Simulation summary

Task: estimate the DFT-PBEsol result for the (001) face of ZrGa$_{2}$Al$_{3}$ [C2/c] (film thickness 3.9 Å).
Answer: workfunction 4.44 eV

Task: estimate the DFT-PBEsol result for a neutral vacant Sn site in Ti$_{2}$ZnSn [P4/mmm] (relative to the pure elements, supercell of 32 atoms).
Answer: defect formation enthalpy ΔH$_{f}$ 3.15 eV

Task: estimate the DD-RSH-CAM result for N substituting for O (site 3 of 4) in Mg5ZnO6 [Pmmm] (1 in 24) (remark: doubtful).
Answer: calculated largest gap near E$_{F}$ 3.723 eV

Task: estimate the DFT (r2SCAN) result for the (11-20) face of Pt$_{2}$NiCuAl$_{6}$ [P3m1] (film thickness 4.1 Å) (remark: doubtful).
Answer: average DOS within approximately ±0.2 eV of the Fermi level 0.431 states/eV per atom

Q: What does DFT-PBEsol give for a neutral vacant La site (8-fold site) in La$_{8}$AgGa$_{2}$ [P-1] (relative to the pure elements, supercell of 33 atoms)?
A: The defect formation enthalpy ΔH$_{f}$ is 0.80 eV.

Task: estimate the DFT-PBEsol result for Ca3Al2Ge4 [C2/m].
Answer: lowest zone-center optical phonon frequency (negative if imaginary) 71.54 cm⁻¹

Task: estimate the DFT-PBEsol result for beta-Zn$_{3}$As$_{2}$O$_{6}$.
Answer: unit-cell parameter a 8.284 Å, b 5.191 Å, unit-cell parameter c 15.94 Å, D$_{calc}$ 4.316 g/cm^3, average nearest-neighbor distance 1.831 Å and lattice parameter β (conventional cell) 97.28 deg
In the lab, it shows a = 8.244, b = 5.178, c = 15.822 Å (120 K, X-ray diffraction, on the paper's own axes). In the lab, Zn3As2O6 (reinerite, Pbam) shows a density of 4.28 g/cm³ (calculated from X-ray cell).

Q: What does DFT-PBEsol give for substitutional In on the Zn site in Cu$_{2}$ZnSnSe$_{3}$Te [Cm] (1 of 4 replaced)?
A: The energy of substitution is 0.52 eV.

Task: estimate the rVV10 result for Ac$_{2}$SiBr$_{2}$ [P-3m1].
Answer: lowest zone-center optical phonon frequency (negative if imaginary) 56.05 cm⁻¹

Q: What does DFT (r2SCAN) give for Zr$_{2}$Nb$_{2}$Fe$_{4}$AsP$_{3}$ [Pm]?
A: The formation energy is -0.77 eV atom⁻¹.

Q: What does rVV10 give for substitutional Fe on the Ta site (site 1 of 2) in 6R-TaS$_{2}$ (1 of 8 replaced)?
A: The average DOS within approximately ±0.4 eV of the Fermi level is 0.463 states/eV per atom.

Task: estimate the TM result for the (110) face of fluorite-type FeSi$_{2}$ (film thickness 9.4 Å).
Answer: workfunction 4.80 eV
In the lab, FeSi2 (Cmce) shows a work function of 4.7 eV (film, ultraviolet photoelectron spectroscopy).

Q: What does HSEsol+SOC give for the (110) surface of CaLaPdAu [F-43m] (10.2 Å film)?
A: The workfunction is 2.75 eV.

Task: estimate the hybrid DFT (HSE06) result for a neutral Ga interstitial in La3CoGa3Ge2 [P31m] (27-atom cell).
Answer: average DOS within approximately ±0.4 eV of the Fermi level 0.287 states/eV per atom, spin polarization near the Fermi level 3.07 %, net μ$_{spin}$ per cell 4.028 Bohr magnetons and largest atomic spin magnetic moment 1.687 Bohr magnetons

Task: estimate the DFT (r2SCAN) result for RuZnO4 [P2/c].
Answer: unit-cell parameter a 4.508 Å, b 5.626 Å, unit-cell parameter c 5.016 Å, D$_{calc}$ 6.021 g/cm^3, average nearest-neighbor distance 1.884 Å and lattice parameter β (conventional cell) 92.04 deg

Q: What does r²SCAN+SOC give for a neutral native Ga interstitial in Ga$_{3}$Al$_{5}$PAs$_{7}$ [Pm] (relative to the pure elements, supercell of 32 atoms) (remark: doubtful: it includes the strain energy of another functional's geometry)?
A: The defect formation enthalpy ΔH$_{f}$ is 3.45 eV.

Q: What does hybrid DFT (HSE06) give for the (100) face of YbAg$_{2}$Si$_{2}$ [I4/mmm] (film thickness 4.1 Å) (remark: doubtful: it includes the strain energy of another functional's geometry)?
A: The surface energy γ is 1.15 J/m2.

Q: What does PBEsol+SOC give for substitutional Cu on the Zn site in LiNbO3-type ZnGeO$_{3}$ [R3c] (1 of 8 replaced)?
A: The net μ$_{spin}$ per cell is 0.996 Bohr magnetons, the largest atomic spin magnetic moment is 0.612 Bohr magnetons and the maximum magnitude of the site-projected orbital moment is 0.150 Bohr magnetons.

Task: estimate the DFT (r2SCAN) result for the (010) face of RbAu$_{2}$PSe$_{4}$ [I222] (film thickness 12.0 Å).
Answer: EA 3.52 eV

Q: What does hybrid DFT (HSE06) give for pyrochlore In$_{2}$Ge$_{2}$O$_{7}$?
A: The formation energy is -1.72 eV atom⁻¹.

Task: estimate the DFT (r2SCAN) result for substitutional Al on the Pt site in Mg$_{2}$PtSn [P4/mmm] (1 of 8 replaced).
Answer: average DOS within approximately ±0.4 eV of the Fermi level 0.335 states/eV per atom

Q: What does DFT-PBEsol give for substitutional Mg on the Ag site (site 2 of 4) in Ag$_{4}$Cu$_{5}$ [P3m1] (dopant: Mg, 6.25%)?
A: The average DOS within approximately ±0.4 eV of the Fermi level is 0.282 states/eV per atom.

Task: estimate the MACE-MPA-0 (machine-learned potential) result for a neutral Pt antisite on the Ti site in Ti$_{2}$PtPd [Cmmm] (relative to the pure elements, supercell of 32 atoms).
Answer: defect formation enthalpy ΔH$_{f}$ -0.35 eV

Task: estimate the DFT (r2SCAN) result for a neutral vacant Sc site in ScCrS$_{3}$ [R-3] (simulation box of 30 atoms).
Answer: calculated largest gap near E$_{F}$ 0.823 eV and calculated occupied-unoccupied gap 0.128 eV